DFT results

formula; symmetry; theory; result; measured
uranium oxide (U2O5); Cmmm; r²SCAN+rVV10; "site magnetic moment (max.) 0.89 Bohr magnetons; spontaneous magnetization 0.00 T; FM stabilisation energy against the most favourable competing order -15 meV per magnetic atom"; -
chromium vanadium oxide (CrVO5); P4/n; r²SCAN+U; "site magnetic moment (max.) 0.78 Bohr magnetons; spontaneous magnetization 0.00 T; FM stabilisation energy against the most favourable competing order -7.9 meV per magnetic atom"; -
iron titanium oxide (Fe3TiO6); P-1; r²SCAN+U; "site magnetic moment (max.) 3.94 Bohr magnetons; spontaneous magnetization 0.00 T; FM stabilisation energy against the most favourable competing order -116 meV per magnetic atom"; -
iron zirconium chloride (FeZrCl6); P-31c; r²SCAN+rVV10; "site magnetic moment (max.) 3.54 Bohr magnetons; spontaneous magnetization 0.00 T; FM stabilisation energy against the most favourable competing order -1 meV per magnetic atom"; -
intermetallic NpOs2Al; Fm-3m; r2SCAN meta-GGA; "site magnetic moment (max.) 2.89 Bohr magnetons; spontaneous magnetization 0.48 T; magnitude of the spin polarization at the Fermi level 30 %; FM stabilisation energy against the most favourable competing order 220 meV per magnetic atom"; -
FePO4-II; -; r2SCAN meta-GGA; "site magnetic moment (max.) 3.89 Bohr magnetons; spontaneous magnetization 0.00 T; FM stabilisation energy against the most favourable competing order -37 meV per magnetic atom"; FePO4 (Pnma): ordered moment = 4.15 μB (for Fe, at 2 K, by neutron diffraction, on a powder)
hexagonal RbMnCl3; -; r²SCAN+U; "site magnetic moment (max.) 4.46 Bohr magnetons; spontaneous magnetization 0.00 T; FM stabilisation energy against the most favourable competing order -33 meV per magnetic atom"; RbMnCl3 (phase not stated): ordered moment = 3.9 μB (for Mn, 4.2 K, from (100)+(003)+(101) magnetic lines, neutron diffraction)
intermetallic Nb2Mn3Fe; Ama2; r2SCAN meta-GGA; "site magnetic moment (max.) 2.90 Bohr magnetons; spontaneous magnetization 0.00 T; magnitude of the spin polarization at the Fermi level 0.0 %; FM stabilisation energy against the most favourable competing order -70 meV per magnetic atom"; -